Calculated properties

At the DFT (LDA) level, Ga3NPAs [P3m1] shows a ΔH_f of -0.25 eV/atom. According to MACE-MPA-0 (machine-learned potential), Al1 O3 Y1 [R-3c] (started as R-3c) has a ΔH_f of -3.43 eV/atom. When Al1 O3 Y1 (perovskite, Pnma) is measured, the formation enthalpy is -1813.4 kJ/mol, or -3.7589 eV/atom (298 K). According to PET-MAD-S 1.6 (machine-learned potential), hexagonal LiO [P63/mmc] (-0.5% uniaxial strain along [11-20]) has a volume of 7.9 Å³/atom. In experiments on unstrained LiO (P63/mmc), the volume is 8.37 Å³/atom (diffraction). According to DFT (LDA), Al1 Ga1 In6 N8 [P3m1] (+1.5% biaxial strain in the (0001) plane) has a hole effective mass (harmonic mean over directions) of 0.219 m₀, an energy difference ΔE with respect to the unstrained lattice of 5.508 meV/atom and a mean in-plane normal stress in the tension-positive convention of 4.347 GPa. At the DFT-PBEsol level, Pb1 S1 [P6₃/mmc] shows a Hill-averaged shear modulus G_H of 26.75 GPa, a Young's modulus (Voigt–Reuss–Hill average) of 69.54 GPa, an energy difference ΔE vs. the rock salt (B1) structure of 64.46 meV/atom, a Poisson's ratio ν_H in the Hill approximation of 0.300, a polycrystalline P-wave velocity of 3.502 km/s and an aggregate shear-wave velocity V_S of 1.873 km/s. In experiments on Pb1 S1 (Fm-3m), the shear modulus is 27.9 GPa (isotropic average of measured elastic constants) and the Poisson's ratio is 0.27 (polycrystal, PECS sintered). In experiments on Pb1 S1 (NaCl type, Fm-3m), the longitudinal speed of sound is 3460 m/s and the transverse speed of sound is 1910 m/s. In experiments on Pb1 S1 (galena, Fm-3m), the Young's modulus is 83.3 GPa. According to GW (G0W0 from PBE), hexagonal La₂O₂S [P-3m1] (+2.4% biaxial strain in the (11-20) plane) has a calculated energy band gap of 4.42 eV. According to DFT (LDA), C2 Nb1 Ta1 [P3m1] (on the lattice of TaNbN2) has a DOS within ~0.2 eV of E_F of 0.674 states/eV per atom and an average Fermi velocity of 4.052 10⁵ m/s. According to DFT-PBEsol, Mg1 O2 Zn1 [R-3m] (-1% uniaxial strain along [0001]) has a volume of 9.5 Å³/atom. According to SevenNet-l3i5 (machine-learned potential), CsCl-type CoSi has a volume of 10.8 Å³/atom. At the DFT-PBEsol level, Fe3CoPt4Mn4 [Pmm2] shows a total magnetic moment per atom of 2.17 μB per atom. At the DFT-PBEsol level, zinc-blende ScN shows a Hill-averaged shear modulus G_H of 43.97 GPa, a Young's modulus (Voigt–Reuss–Hill average) of 120.1 GPa, an energy difference ΔE vs. the rock salt (B1) structure of 372.6 meV/atom, a Poisson's ratio ν_H in the Hill approximation of 0.366 and a polycrystalline P-wave velocity of 7.775 km/s. At the DFT-PBEsol level, Al3 In2 N7 Sc2 [Cm] shows a volume of 10.5 Å³/atom.